DFT results

Calculations on monoclinic Se₂S (P2₁) (pressure: 8 GPa) with HSE06+D3 yield a calculated energy band gap of 1.94 eV.
With DFT (r2SCAN), we obtain for tetragonal Pd-Cu compound Pd₅Cu₄ (I4/mmm) (-1% equibiaxial strain in (100)) a volume per atom of 13.4 Å3/atom.
With TM, we obtain for Ti2Bi (I4/mmm) a calculated energy band gap of 0.00 eV.
With HSE06+D3(BJ), we obtain for triclinic C₁₀H₆F₆N₂O₂ (P1̄) (pressure: 6 GPa) (remark: doubtful: the cell isn't fully relaxed) an electron effective mass m* of 1.61 mₑ.
Calculations on monoclinic cadmium mercury beryllium telluride (Cd₂HgBeTe₄) (Cm) with r2SCANh yield a calculated energy band gap of 1.48 eV.
With DFT (r2SCAN), we obtain for monoclinic Cu-Ni-Sn compound Cu₃Ni₃Sn₂ (Pm) (+1.2% equibiaxial strain in (010)) a lattice constant a of 4.739 angstrom, a unit cell dimension b of 4.235 angstrom, a unit cell dimension c of 5.330 angstrom, a volumetric mass density of 9.379 g/cc, an average nearest-neighbor distance of 2.587 angstrom and a distance from copper to the closest atom in its first coordination shell of 2.553 angstrom.
Calculations on MgHg6S7 (R3m) with PET-OMAD-S (machine-learned potential) yield an elastic constant C44 of 12.21 GPa, a ν_VRH of 0.389, a polycrystalline P-wave velocity of 3.338 km/s, a polycrystalline shear wave velocity of 1.425 km/s and a θD^el of 164.2 K.
Calculations on monoclinic vanadium tin selenide (VSn₂Se₆) (C2/m) (uniaxial [010] strain of +3%) with r2SCAN+D3(BJ) (remark: doubtful: the k-mesh, or the interpolation on it, may be too coarse) yield a net magnetization of 0.13 Bohr magnetons per atom.
Calculations on orthorhombic hafnium indium oxide (Hf₃InO) (Cmcm) (at the lattice parameters of Ti₃InO) with DFT (PBEsol) yield a calculated energy band gap of 0.00 eV.
With DFT (PBEsol), we obtain for hexagonal La-Mg-Ga compound LaMgGa₄ (P6/mmm) a volume per atom of 19.9 Å3/atom.
With HSEsol, we obtain for tetragonal Gd₃S₂F₄ (I4/mmm) (uniaxial [001] strain of +3%) a calculated energy band gap of 0.00 eV.
With GW (G0W0 from r2SCAN), we obtain for SnBr2 (Pnma) (+3% uniaxial strain along [001], other dimensions held) a calculated energy band gap of 3.65 eV. In experiments on unstrained SnBr2 (Pnma), the band gap is 3.5 eV (single crystal, 300 K, optical absorption).
Calculations on VNi7 (Fm-3m) with hybrid DFT (HSE06) (remark: doubtful) yield a volume per atom of 11.5 Å3/atom.
With DFT (r2SCAN), we obtain for tetragonal manganese phosphide (Mn₃P) (I4̄) (uniaxial [001] strain of -0.8%) (remark: doubtful) an E(ε) − E(0) of 0.574 meV atom⁻¹ and a uniaxial stress (+ tensile, − compressive) of -1.795 GPa.
With DFT (PBEsol), we obtain for cubic Mn-Pt-Sn compound MnPtSn (F4̄3m) (at the lattice parameters of UPtSn) a DOS near EF (about ±0.2 eV) of 0.733 states/eV per atom, an average Fermi velocity of 5.242 10⁵ m/s, an electron spin polarization in an energy window around EF of -30.02 %, a Voigt–Reuss–Hill shear modulus of 22.83 GPa, a polycrystalline Young's modulus (Hill) of 55.51 GPa and an elastic constant C11 of 57.99 GPa.
With hybrid DFT (HSE06), we obtain for orthorhombic magnesium vanadium oxide (MgVO₃) (Cmcm) (-3% equibiaxial strain in (010)) an onset of the high-absorption region (α ≥ 10/μm) of 4.334 eV, a reflectance R at λ = 589 nm of 8.148 %, a refractive index at 589 nm of 1.799, a k (589 nm) of 0.000, a refractive index at 193 nm of 2.138 and a k (193 nm) of 0.002.